GeSi5 (Pmma), at 1.5 GPa by HSEsol → calculated bandgap energy 1.11 eV
Si2SnGe (P-4m2) by LDA → stiffness matrix element C33 117.8 GPa, stiffness matrix element C44 57.09 GPa, Poisson's ratio (Voigt–Reuss–Hill average) 0.232, Vickers hardness (empirical model) 7.007 GPa, polycrystalline longitudinal sound velocity 5.547 km/s, shear sound speed (polycrystalline) 3.277 km/s
Ti2HfN3 (P-3m1), -0.8% equibiaxial strain in (11-20) by PBEsol → strain along the (11-20) plane normal 0.513 %
MoW (Cmmm), under uniaxial strain of +1.6% in the [001] direction, other dimensions fixed by PBE (remark: doubtful) → strain energy 5.581 meV per atom
Zn3MgS4 (Pm) by GLLB-SC → calculated bandgap energy 4.08 eV; vs measured: Zn0.75Mg0.25S (alloy, P63mc): band gap = 3.95 eV (film, 300 K, optical transmission)
MnYGe3 (Cmmm) by PBE → E_f -0.35 eV/atom
ZnMg3O4 (C2/m), -2.4% equibiaxial strain in (001) by PBEsol → cell length a 9.666 angstrom, b-axis lattice constant 2.920 angstrom, lattice constant c 5.248 angstrom, mass density 4.596 g/cm^3, ⟨d_NN⟩ 2.064 angstrom, shortest center-to-vertex distance in the Zn coordination polyhedron 2.092 angstrom
WC-type NbN (P-6m2) by AM05 → calculated bandgap energy 0.00 eV; vs measured: NbN (δ, cubic, Fm-3m): band gap = 0 eV (a metal, no gap)
ZrSn3S4Se4 (P-3m1), lattice parameters set to Sn3GeS4Se4 values by r2SCAN+D3(BJ) → harmonic average of the effective mass of holes over crystal directions 0.529 m₀
MoTi2CN2 (P-3m1) by PBEsol → average DOS within approximately ±0.4 eV of the Fermi level 0.400 states/eV per atom
SiO2 (P6222), -2.25% uniaxial strain along [0001] by PET-MAD-S 1.6 (machine-learned potential) → V/N 13.6 Å³ per atom; vs measured: unstrained SiO2 (P6222): volume = 13.23 Å³/atom (diffraction)
TiZrHfN3 (I4mm) by MACE-MPA-0 (machine-learned potential) → lowest zone-center optical phonon frequency (negative if imaginary) 116.7 cm⁻¹
Zn2CdMgO4 (Amm2), shear strain of +0.75% between the [001] and [010] directions by PBEsol → strain energy 0.034 meV per atom, τ 0.112 GPa
Ge5Si3 (P3m1) by PBEsol → V/N 21.8 Å³ per atom
AlY3N4 (R-3m), lattice parameters set to Y3ScN4 values by PBE (remark: without LO-TO splitting) → highest phonon wavenumber at q = 0 (without LO–TO splitting) 569 cm⁻¹
AgAuRh2 (P2/m) by PBEsol → V/N 15.1 Å³ per atom